DFT results

AuCl (space group I41/amd) was studied in HSE06@PBE, where its calculated Eg equals 2.4 eV.

MgCu2SiSe4 (space group Pmn21) (+6.75% shear strain between [010] and [100]) was studied in HSE06, where its calculated Eg equals 2.0 eV.

Within MACE-MPA-0 (machine-learned potential), In6Cd2ZnY3 (space group C2/m) is found to have an incompressibility of 56 GPa.

Within HSE06, W5Ti2 (space group R-3m) (remark: without LO-TO splitting) is found to have a highest-frequency Γ mode without LO–TO splitting of 283 cm^-1.

CuZr2As4 (space group P-4m2) was studied in MACE-MPA-0 (machine-learned potential) (remark: without LO-TO splitting), where its highest-frequency Γ mode without LO–TO splitting equals 217 cm^-1.

Within GAM, monoclinic NiP2 (biaxial ε∥ = -1.5%, (010) plane) (remark: without LO-TO splitting) is found to have a highest-frequency Γ mode without LO–TO splitting of 495 cm^-1.

Sc3LuO6 (space group R3) was studied in MACE-MPA-0 (machine-learned potential), where its V/N equals 12 Å³/atom.

Within r²SCAN, ZrOTe (space group P4/nmm) is found to have a calculated Eg of 0.9 eV.

Within PET-OMAD-S (machine-learned potential), GaInV10 (space group C2/m) (biaxial ε∥ = -2%, (100) plane) is found to have a lowest Γ-point phonon frequency excluding acoustic modes (imaginary reported as negative) of 84.57 cm^-1.

Within TASK, Al2Ga2PAs3 (space group Amm2) (cell parameters taken from Ga2Al2PSb3) is found to have a calculated Eg of 1.2 eV.

Within GGA-PBEsol, RhLaGe (space group I41md) is found to have a basal-plane ρλ of 24.32 10⁻¹⁶ Ω m², a ρλ product along [001] of 33.57 10⁻¹⁶ Ω m², a ν_VRH of 0.418, a longitudinal sound speed in the polycrystalline material of 4.053 km/s, an aggregate shear-wave velocity VS of 1.518 km/s and a θD from the mean sound velocity of 183.1 K.

Within PBEsol+SOC, CoSrS2O8 (space group C2/m) is found to have a highest spin magnetic moment among all atomic sites of 2.628 Bohr magnetons and a largest magnitude of the atomic orbital moment μL of 0.135 Bohr magnetons.

FeNbSb (space group F-43m) was studied in PET-OMat-S (machine-learned potential), where its mean κ_lat (T = 300 K) equals 24.91 W m-1 K-1 and its directionally averaged lattice thermal conductivity at 300 K without isotope scattering equals 25.14 W m-1 K-1. As measured, FeNbSb (F-43m) has a thermal conductivity of 17 W/(m K) (polycrystal, 295 K).

Al3GaInP5 (space group Imm2) (biaxial ε∥ = +1%, (001) plane) was studied in r²SCAN+D3(BJ)-ATM, where its ε(0) equals 10.

NiIr3Si2 (space group P-4m2) was studied in GGA-PBEsol, where its V/N equals 14 Å³/atom.

Co4LuSrGe4 (space group Cmmm) was studied in AM05, where its V/N equals 16 Å³/atom.

RbCsGeBr4 (space group I4mm) was studied in rMGGAC, where its hole effective mass (harmonic mean over directions) equals 0.193 mₑ.

Within MEAM (force field), AlN (space group P42/mnm) (+3% uniaxial deformation along [110]) is found to have a V/N of 11 Å³/atom. In the lab, unstrained AlN (P63mc) shows a volume of 10.43 Å³/atom (diffraction).

CuBaBSe3 (space group C2/m) was studied in MACE-MPA-0 (machine-learned potential), where its V/N equals 26 Å³/atom.

AgZnPO4 (space group I-4) (-0.8% biaxial strain in the (001) plane) was studied in r²SCAN+D3(BJ), where its ε(0) equals 7.

KNa2BiBr6 (space group R3) was studied in HISS, where its incompressibility equals 15 GPa.

Within GGA-PBEsol, FeIn2Si (space group P63/mmc) is found to have a C13 of 65.14 GPa, a C33 of 51.17 GPa, a C44 of 17.62 GPa, a highest spin magnetic moment among all atomic sites of 0.979 Bohr magnetons, a ν_VRH of 0.358 and a longitudinal sound speed in the polycrystalline material of 3.706 km/s.

SnCu2Br6 (space group R-3) was studied in r²SCAN+D3(BJ), where its lowest Γ-point phonon frequency excluding acoustic modes (imaginary reported as negative) equals 48.01 cm^-1.

Within GGA-PBEsol, Nb5C2N3 (space group P-6m2) is found to have a V/N of 11 Å³/atom.